First-principles data

Task: estimate the PBEsol result for TiPt2Al5 (I4/mmm).
Answer: bulk modulus 136 GPa

Q: What does LDA give for Mg2 N1 Sc1 (R-3m) (on the lattice of Mg2InN)?
A: The bulk modulus is 76 GPa.

Q: What does PBEsol+D3(BJ) give for I2 Se1 Sr2 (R-3m)?
A: The bulk modulus is 24 GPa.

Q: What does MACE-MPA-0 (machine-learned potential) give for Hg1 Te1 (F-43m)?
A: The bulk modulus is 38 GPa.
When Hg1 Te1 (F-43m) is measured, the bulk modulus is 42.2 GPa (quoted from Landolt-Börnstein).

Q: What does MACE-MPA-0 (machine-learned potential) give for Cr1 Ti1 V1 (Imma) (on the lattice of TiTaCr)?
A: The bulk modulus is 78 GPa.

Task: estimate the PBEsol result for Be1 Ge1 P1 Sb1 (Cc).
Answer: bulk modulus 72 GPa

Task: estimate the rVV10 result for Ni1 Pt5 Zn4 (P4/mmm).
Answer: bulk modulus 172 GPa

Task: estimate the PBEsol result for Mn3 N1 (P-6m2).
Answer: bulk modulus 341 GPa

Task: estimate the LDA result for 3R-CaGe$_{2}$ (R-3m).
Answer: bulk modulus 59 GPa

Task: estimate the r2SCAN result for Al4 Ni1 Rh2 (R-3m).
Answer: bulk modulus 166 GPa

Q: What does PET-OMat-S (machine-learned potential) give for Ga1 Pu3 (P4mm)?
A: The bulk modulus is 51 GPa.

Q: What does r2SCAN give for Ag7 Sn1 (Fmmm)?
A: The bulk modulus is 96 GPa.